DFT (PBEsol) predicts that MgPb4Te4Se in C2/m has a formation energy from the elements of -0.49 eV atom⁻¹.
optB86b-vdW gives CaGeSe2 in Pm a volume of 24.8 Å3/atom.
hybrid DFT (HSE06) gives L12 Ir3Sc in #221 a calculated electronic band gap of 0.00 eV.
In experiments on unstrained MnP4 (monoclinic 8-layer (8L), C2/c), the band gap is 0.28 eV (single crystal, thermal gap, twice the resistivity activation energy, resistivity vs temperature). DD-RSH-CAM gives 2-manganese tetraphosphide ((010)-plane biaxial strain: +2%) a calculated electronic band gap of 1.65 eV.
rev-vdW-DF2 predicts that AgBrI5Sr in #1 has a DOS near EF (about ±0.4 eV) of 0.391 states/eV per atom.
HSE06+D3(BJ) predicts that Hf2S2Se4Zr in #12 ((001)-plane biaxial strain: -2%) (remark: without LO-TO splitting) has a highest Γ-point phonon frequency of 328 cm⁻¹.
Measurements on SSeSn (alloy, P-3m1) find a band gap of 1.59 eV (nanostructure, diffuse reflectance). hybrid DFT (HSE06) gives SSeSn in #109 (+1.5% [110] uniaxial strain) a calculated electronic band gap of 1.40 eV.
hybrid DFT (HSE06) gives AgMo5RuTi in #25 a DOS near EF (about ±0.2 eV) of 0.624 states/eV per atom.
hybrid DFT (HSE06) gives CdHgS2 in R3m a calculated electronic band gap of 1.02 eV.
DFT (r2SCAN) predicts that Au3NbSe2Te2 in #35 has an electron effective mass of 0.33 m_0.
PET-OMat-S (machine-learned potential) gives GeSiTi2Zr2 in #99 ((001)-plane biaxial strain: -1%) (remark: without LO-TO splitting) a highest Γ-point phonon frequency of 327 cm⁻¹.
revM06 predicts that AlBGaN3 in #44 has a calculated lowest direct bandgap of 6.594 eV.
BEEF-vdW gives TiNbGa2As2 in P4mm (on the lattice of TiNbSi2As2) a DOS near EF (about ±0.2 eV) of 0.471 states/eV per atom.
DFT (PBEsol) predicts that ZrHfRu in I4mm has a bulk modulus K of 155 GPa.
DFT (PBEsol) gives CoNb2Ni3 in #166 (under 10 GPa) a relative change in volume ΔV/V0 of -3.741 %.
rev-vdW-DF2 gives In2ScAlAs4 in R3m (remark: doubtful: it includes the strain energy of another functional's geometry) a formation energy from the elements of -0.40 eV atom⁻¹.
DFT (r2SCAN) predicts that Pd2SrZr in #123 ((001)-plane biaxial strain: -1%) (remark: doubtful: the k-mesh, or the interpolation on it, may be too coarse) has a volume of 21.8 Å3/atom.
DFT (r2SCAN) gives Hg3S2Te2Zn in #25 ((001)-plane biaxial strain: +1.2%) a calculated electronic band gap of 0.00 eV.
r²SCAN+SOC predicts that CNZr4 in #119 has a DOS near EF (about ±0.2 eV) of 0.437 states/eV per atom.
PBEsol+D3(BJ) gives Al2In2NP3 in #38 a volume of 19.5 Å3/atom.
PET-OMAD-S (machine-learned potential) predicts that BeMg3N2O in #123 has a volume of 10.3 Å3/atom.
DFT (r2SCAN) predicts that AsS2 in P21 has a calculated electronic band gap of 1.46 eV.
DFT (PBEsol) gives CdLa2 in #63 a DOS near EF (about ±0.2 eV) of 1.031 states/eV per atom.
DFT (PBEsol) gives Hf2RuPd in Fm-3m (remark: without LO-TO splitting) a highest Γ-point phonon frequency of 159 cm⁻¹.
In the lab, unstrained SnO2 (rutile, P42/mnm) shows a band gap of 3.8 eV (powder, UV-vis-NIR diffuse reflectance). MS2 predicts that rutile tin dioxide in #136 (under +1.5% shear between [001] and [110]) has a calculated electronic band gap of 1.39 eV.
DFT (r2SCAN) gives RhTi3 in #223 a DOS near EF (about ±0.2 eV) of 1.383 states/eV per atom.
DFT (r2SCAN) predicts that Cd2MgO4Zn in #156 has a cell length a of 3.394 Å, a unit cell dimension c of 11.21 Å, a theoretical density of 5.622 g cm⁻³ and a mean nearest-neighbour distance of 2.038 Å.
SevenNet-0 (machine-learned potential) predicts that CoRuSc2 in #123 (remark: without LO-TO splitting) has a highest Γ-point phonon frequency of 263 cm⁻¹.
vdW-DF-cx predicts that NbRbSe4Tl2 in #121 has a formation energy from the elements of -0.83 eV atom⁻¹.
DFT (r2SCAN) predicts that CNTiV in #109 has a theoretical density of 5.587 g cm⁻³, a mean nearest-neighbour distance of 2.057 Å, a cell length a of 4.193 Å, a unit cell dimension c of 8.440 Å and a mean bond length between the Ti site and its 6 nearest neighbours of 2.102 Å.
DFT (r2SCAN) gives Cu5InTe in P4/mmm (on the lattice of Ni5InTe) an electron-phonon resistivity at 300 K of 11.1 μΩ·cm.
r²SCAN+rVV10 gives Br4FeLi in #82 (remark: doubtful: it relaxed to a cell whose proportions differ from the given one's by over 8%) a volume of 29.4 Å3/atom.